{"compound": "hexagonal Hf3Sb", "space_group": "P63/mmc", "method": "r2SCAN", "computed band gap [eV]": 0.00}
{"compound": "orthorhombic-I HfO2", "space_group": "Pbca", "system": "(001) surface, 15.1 Å film", "method": "HSE06@PBE", "VBM depth below vacuum [eV]": 8.37}
{"compound": "tetragonal TiTaRu2", "space_group": "P4/mmm", "system": "(110)-oriented surface, 6.5 Å thick", "method": "AM05", "E_vac − EF [eV]": 4.26}
{"compound": "WNbTe4", "system": "neutral Nb-on-Te antisite (next to 2 Nb and 1 W) in a sheet, 36-atom cell, from the pure elements", "method": "PBEsol", "formation energy [eV]": 2.20}
{"compound": "CuBiOTe", "space_group": "P4/nmm", "method": "PW91", "density of states N(E) averaged over approximately EF ± 0.4 eV [states/eV per atom]": 0.117}
{"compound": "monoclinic ordered W0.5Mo0.5SSe", "space_group": "Cm", "system": "nanosheet, 5 layers thick", "method": "r2SCAN+D3(BJ)", "mean NN distance [Å]": 2.442, "vertical height h between the lowest and highest atoms [Å]": 28.94, "mean spacing of neighbouring layers [Å]": 6.395}
{"compound": "In2SeS", "space_group": "P3m1", "system": "sheet, 1 layer", "method": "LDA", "average electron effective mass [m₀]": 0.20}
{"compound": "tetragonal CuZr2", "space_group": "I4/mmm", "system": "(110)-oriented surface, 11.3 Å thick", "method": "MACE-MPA-0 (machine-learned potential)", "surface energy σ [J/m2]": 1.58}
{"compound": "α-cristobalite GeO2", "space_group": "P41212", "system": "(001) surface, 7.2 Å film", "method": "r2SCAN", "surface energy σ [J/m2]": 1.69}
{"compound": "bcc Fe", "space_group": "Im-3m", "system": "(001)-oriented surface, 11.3 Å thick", "method": "PBE", "spin polarisation near the Fermi level [%]": -10.21, "largest on-site spin moment [μB]": 2.952}
{"compound": "alpha-cristobalite SiO2", "space_group": "P41212", "system": "(001) surface, 8.8 Å film", "method": "PBE", "remark": "doubtful: it includes the strain energy of another functional's geometry", "surface energy σ [J/m2]": 1.90, "expt.": "SiO2 (phase not stated): mean surface energy 0.287 J/m² (surface free energy in vacuo)"}
{"compound": "TiTaWN3", "space_group": "P3m1", "system": "neutral Ti vacancy, 24-atom cell, from the pure elements", "method": "r2SCAN", "formation energy [eV]": 3.00}
{"compound": "ZnO", "method": "PBE0@PBE", "computed minimum direct energy gap [eV]": 3.196, "expt.": "band gap 3.37 eV (wurtzite)"}
{"compound": "ZnInAlO4", "space_group": "R3m", "system": "(11-20) surface, 4.9 Å film", "method": "HSE03", "VBM depth below vacuum [eV]": 6.45}
{"compound": "orthorhombic ordered Ga0.125Al0.875", "space_group": "Cmmm", "system": "v_Ga^{0} defect, 32-atom supercell, Ga-rich conditions", "method": "PET-OMat-S (machine-learned potential)", "formation energy [eV]": 0.36}
{"compound": "trigonal Nb4CP3", "space_group": "P3m1", "system": "v_Nb^{0} defect (site 6 of 8), 48 atoms per supercell, pure elements as reference", "method": "LDA", "formation energy [eV]": 1.87}
{"compound": "rhombohedral LaYAl2O6", "space_group": "R32", "system": "v_Al^{0} defect, calculated in a cell of 40 atoms", "method": "PBEsol", "net spin magnetic moment per cell [μB]": 2.981, "largest on-site spin moment [μB]": 0.363}
{"compound": "hexagonal ordered W0.5Mo0.5STe", "space_group": "P-6m2", "system": "Nb_Mo defect, 1-in-4 replacement", "method": "LDA", "remark": "doubtful: it includes the strain energy of another functional's geometry", "substitutional energy [eV]": -1.34}
{"compound": "α-Ti", "space_group": "P63/mmc", "system": "neutral O interstitial, 36-atom cell, from the pure elements", "method": "PBEsol", "formation energy [eV]": -5.91}
{"compound": "BC8 C", "method": "LDA", "cell volume per atom [A^3/atom]": 5.4, "expt.": "C (Fd-3m): volume 5.67 Å³/atom (323 K, diffraction)"}
{"compound": "monoclinic PtNi6", "space_group": "C2/m", "system": "(100)-oriented surface, 15.0 Å thick", "method": "PBE", "E_vac − EF [eV]": 4.22}
{"compound": "L11 CoPt", "method": "PBEsol", "cell volume per atom [A^3/atom]": 13.1, "expt.": "CoPt (P4/mmm): volume 13.34 Å³/atom (diffraction)"}
{"compound": "TaNbC2", "space_group": "P-3m1", "system": "(10-10) surface, 8.1 Å film", "method": "PBE", "remark": "doubtful: it includes the strain energy of another functional's geometry", "surface energy σ [J/m2]": 2.04}
{"compound": "tetragonal ZrCuSiP", "space_group": "P4/nmm", "system": "v_Si^{0} defect, calculated in a cell of 32 atoms", "method": "PBEsol", "density of states N(E) averaged over approximately EF ± 0.4 eV [states/eV per atom]": 0.224}